Q: What does PET-MAD-S 1.6 (machine-learned potential) give for Ga2AlBP4 [Pm]?
A: The heat of formation is -0.40 eV per atom.

Task: estimate the MACE-MPA-0 (machine-learned potential) result for a neutral vacancy on the Al sublattice in Y2AlSi2 (yttrium aluminum silicide) [C2/m] (in-plane strain: +1.5% biaxial, plane: (001), cell size: 35 atoms, μi = μi(pure element)).
Answer: formation energy E_f 1.69 eV

Q: What does r2SCAN+rVV10 give for the (10-10) surface of Fe-Pd compound FePd [P63/mmc] (7.0 Å thin film) (remark: doubtful: it includes the strain energy of another functional's geometry)?
A: The surface energy γ is 1.88 J m⁻².

Q: What does DFT-PBE give for the (100) surface of MnVO4 (manganese vanadium oxide) [Cmmm] (12.7 Å thin film)?
A: The surface energy γ is 0.54 J m⁻².

Q: What does DFT-PBEsol give for Hg2AlIn3Se8 (mercury aluminum indium selenide) [C2]?
A: The heat of formation is -0.49 eV per atom.

Task: estimate the PBEsol0 result for Al2Ga2P3As [Amm2] (remark: doubtful: it includes the strain energy of another functional's geometry).
Answer: energy relative to the composition-weighted average of Ga4P3As and Al4P3As in their Amm2 forms 3.376 meV/atom

Task: estimate the DFT-r2SCAN result for the (010) surface of AgTlSe [Pnma] (11.5 Å film).
Answer: surface energy γ 0.30 J m⁻²

Task: estimate the DFT-PBEsol result for a neutral In antisite on the As site (next to 1 Al and 3 In) in In2Ga2AlAs5 (indium gallium aluminum arsenide) [R3m] (vs. pure elements, 40 atoms/cell) (remark: doubtful).
Answer: formation energy E_f 2.07 eV

In the lab, SnSe (orthorhombic (GeS-type, Pnma)) shows an ionisation energy of 4.92 eV ((100) face, XPS secondary cut-off).
Q: What does DFT-PBE give for the (001) surface of rock-salt SnSe (17.8 Å thin film)?
A: The ionization potential (IP) is 4.30 eV.

Q: What does DFT-HSE06 give for the (11-20) surface of ordered In0.5Al0.5N [P3m1] (8.3 Å thin film)?
A: The ionization potential (IP) is 5.98 eV.

Task: estimate the DFT-PBEsol result for ordered Mg0.75Zn0.25Cl2 [P1].
Answer: calculated band gap 4.83 eV

As measured, unstrained TiH2 (I4/mmm) has a = 3.2, c = 4.27 Å (80 K).
Task: estimate the DFT-PBEsol result for ε-TiH2 (at a (001) biaxial strain of +1.6%).
Answer: unit-cell edge length a 3.227 Å and cell parameter along the c axis 4.052 Å

In experiments on SiO2 (amorphous), the mean surface energy is 0.26 J/m² (siloxane (Si-O-Si) surface).
Q: What does PET-MAD-S 1.6 (machine-learned potential) give for the (100) surface of rutile-type SiO2 (16.9 Å thin film)?
A: The surface energy γ is 1.27 J m⁻².

Task: estimate the PET-OMat-S+D3(BJ) (machine-learned potential) result for a neutral Sn vacancy in rutile SnO2 [P42/mnm] (24-atom cell, Sn-rich).
Answer: formation energy E_f 12.26 eV

Q: What does DFT-PBE give for an Al substitutional on Si (site 2 of 2) in HfSiC2 [P3m1] (1 out of 8)?
A: The calculated widest band gap in the vicinity of the Fermi level is 0.869 eV and the calculated energy separation between the highest filled and lowest empty states is 0.000 eV.

Task: estimate the r2SCAN+rVV10 result for an I substitutional on S (next to 3 Ta) in TaWS4 (tantalum tungsten sulfide) [P-6m2] (1 out of 16) (remark: doubtful: it includes the strain energy of another functional's geometry).
Answer: substitution energy 0.63 eV

Task: estimate the DFT-PBEsol result for neutral interstitial In in InAlSn2O6 (indium aluminum tin oxide) [R3] (vs. pure elements, 40 atoms/cell).
Answer: formation energy E_f 2.97 eV

Task: estimate the DFT-PBE result for Mg2Zn3CdO6 (magnesium zinc cadmium oxide) [Cm] (remark: doubtful: it includes the strain energy of another functional's geometry).
Answer: energy relative to the composition-weighted average of MgZn2O3 and MgCd2O3 in their Cm forms 12.66 meV/atom

Task: estimate the DFT-PBE result for Si3As4 [P-43m].
Answer: average volume per atom 22.2 Å3/atom

Task: estimate the DFT (LDA) result for the (001) surface of PdCu3As2 [P-4m2] (17.7 Å film).
Answer: surface energy γ 0.98 J m⁻²

Q: What does DFT-PBE give for the (11-20) surface of Zn2STe [P3m1] (6.1 Å film)?
A: The ionization potential (IP) is 5.58 eV.

Q: What does r2SCAN+D3(BJ) give for a sheet of SnHgSe2 [Cm] (1 layer)?
A: The conduction band minimum below the vacuum level is 4.20 eV.

Q: What does LAK give for a neutral vacancy on the Se sublattice (site 2 of 4) in NbW3Se8 (niobium tungsten selenide) [Pmm2] (vs. pure elements, 24 atoms/cell) (remark: doubtful: it includes the strain energy of another functional's geometry)?
A: The formation energy E_f is 2.14 eV.

Q: What does DFT-PBE give for a Ga substitutional on Si (site 3 of 3) in TaSiC2 [P3m1] (1 out of 9)?
A: The electronic DOS in a window of about ±0.4 eV centered on the Fermi energy is 0.251 states/eV per atom.